Calculated properties

compound	space group	case	observed	method	remark	result
monoclinic WZr3Ge3Si5	P2	-	-	CHGNet 0.3.0 (machine-learned potential)	-	atomic volume 16 Å³/atom
V5B2Si T2 phase	-	-2% biaxial strain in the (001) plane	-	r2SCAN	-	DOS near EF (about ±0.4 eV) 0.412 states/eV per atom; elastic strain energy 15.90 meV/atom; average in-plane stress (tensile positive) -11.78 GPa
HfZrO4	P-4m2	+3% biaxial strain in the (001) plane	-	PBEsol	without LO-TO splitting	ω_max(Γ) 634 1/cm
monoclinic Ga2AlScO6	Cm	-	-	r2SCAN	-	theoretical density 4.937 g/cc; average distance from each atom to its closest neighbor 1.890 Å; lattice constant a 11.19 Å; b-axis lattice constant 3.017 Å; lattice constant c 6.377 Å; conventional unit cell angle β 106.1 deg
monoclinic B6N5As	Cm	-	-	GFN1-xTB (tight binding)	-	G_VRH 238.5 GPa; modulus of elasticity (Hill average) 565.3 GPa; Hill-averaged Poisson ratio 0.185; Vickers hardness predicted by an empirical model 36.01 GPa; longitudinal sound speed in the polycrystalline material 12.33 km s⁻¹
zinc-blende AlP	F-43m	+0.75% uniaxial strain along [001]	unstrained AlP (cubic, F-43m): density 2.4 g/cm³ (300 K)	LDA	-	theoretical density 2.382 g/cc; average distance from each atom to its closest neighbor 2.359 Å; shortest center-to-vertex distance in the Al coordination polyhedron 2.359 Å; maximum distance from Al to its first-shell neighbors 2.359 Å; average lateral strain -0.254 %
rhombohedral SnGe4SiN8	R3m	-	-	LDA	-	directionally averaged hole effective mass (harmonic mean) 0.820 mₑ
orthorhombic LiC	Immm	-	-	PBEsol	-	lowest Γ-point phonon frequency excluding acoustic modes (imaginary reported as negative) 290.9 1/cm
tetragonal FeTi2CSn	P4/mmm	-	-	MACE-MPA-0 (machine-learned potential)	not the ground state	lowest Γ-point phonon frequency excluding acoustic modes (imaginary reported as negative) -68.03 1/cm
rhombohedral elemental bismuth	R-3m	-	volume 34.99 Å³/atom (4 K, diffraction)	PET-MAD-S 1.6 (machine-learned potential)	-	atomic volume 37 Å³/atom
orthorhombic Ga4NiFeLa2	Amm2	-	-	PBE	-	atomic volume 20 Å³/atom
trigonal Mg4Hg2Se3Te3	P3m1	-	-	PET-MAD-S 1.6 (machine-learned potential)	-	formation energy -0.9 eV/atom
CdBe3SSe3	R3m	-	-	GLLB-SC	-	directionally averaged hole effective mass (harmonic mean) 0.497 mₑ
Na2Mn3O4	C2/c	-	-	PBE+U	-	magnetic moment per atom 0.0 μB per atom
tetragonal CSi5N8	I-4	-	-	GFN1-xTB (tight binding)	-	directionally averaged hole effective mass (harmonic mean) 2.339 mₑ
ReMoS4	-	nanosheet, +3% biaxial strain in its plane	-	LDA	-	lowest Γ-point phonon frequency excluding acoustic modes (imaginary reported as negative) 118.3 1/cm
trigonal VZrHfTe6	P3m1	+3% uniaxial strain along [1-100]	-	PBE	-	magnetic moment per atom 0.1 μB per atom
NiAs-type chromium(II) telluride	P63/mmc	+2% uniaxial strain along [11-20]	-	r2SCAN	-	average lateral strain -0.731 %
tetragonal CsAs4F13	I-4	-	-	PBEsol	-	lowest Γ-point phonon frequency excluding acoustic modes (imaginary reported as negative) 37.73 1/cm; average high-frequency dielectric constant 2.376; orientationally averaged refractive index in the long-wavelength limit 1.542; Δn (ne − no) 0.019
tetragonal Cu2KPBr	I4mm	at 2 GPa	-	LAK	-	DOS near EF (about ±0.2 eV) 0.257 states/eV per atom
CoNi2Si6	Immm	+2.25% biaxial strain in the (001) plane	-	GFN1-xTB (tight binding)	-	atomic volume 15 Å³/atom
monoclinic Sc3SbSeTe5	Cm	-	-	PET-OMAD-S (machine-learned potential)	-	compression modulus 26 GPa
rhombohedral Cu3NiPt	R3m	+3% biaxial strain in the (0001) plane	-	WC	-	magnetic moment per atom 0.1 μB per atom
InGa4AlN6	Cm	+1% biaxial strain in the (010) plane	-	HSE06@PBE	-	computed band gap 2.6 eV
rhombohedral Pt4GeSi3	R3m	-	-	SevenNet-l3i5 (machine-learned potential)	-	lowest Γ-point phonon frequency excluding acoustic modes (imaginary reported as negative) -51.08 1/cm
NbZrCN	R3m	at 5 GPa	-	PBE	-	atomic volume 12 Å³/atom
hexagonal aluminium nitride (AlN)	P63/mmc	at 3 GPa	AlN (P63mc) at ambient pressure: volume 10.43 Å³/atom (diffraction)	r2SCAN+rVV10	-	atomic volume 14 Å³/atom
orthorhombic CoCsO2	Cmce	-	a = 5.994, b = 12.253, c = 8.274 Å (300 K, neutron powder diffraction, on the paper's own axes)	PBE+U	-	lattice constant a 6.150 Å; b-axis lattice constant 12.44 Å; lattice constant c 8.383 Å
B2 potassium iodide	-	-	KI (rock salt, Fm-3m): electron mass 0.54 m_e (polaron mass)	r2SCAN	-	effective mass of electrons 0.31 mₑ
rhombohedral Fe3RuSi4	R3	+0.5% biaxial strain in the (0001) plane	-	HSE06	doubtful: the step to a band edge, which was taken from another method's bands, may not hold here	computed minimum direct band gap 1.276 eV
Ti5CN4	R-3m	-	-	PET-MAD-S 1.6 (machine-learned potential)	-	atomic volume 10 Å³/atom
orthorhombic lithium manganese orthosilicate (Li2MnSiO4)	Fmm2	-	-	MS2	-	magnetic moment per atom 0.0 μB per atom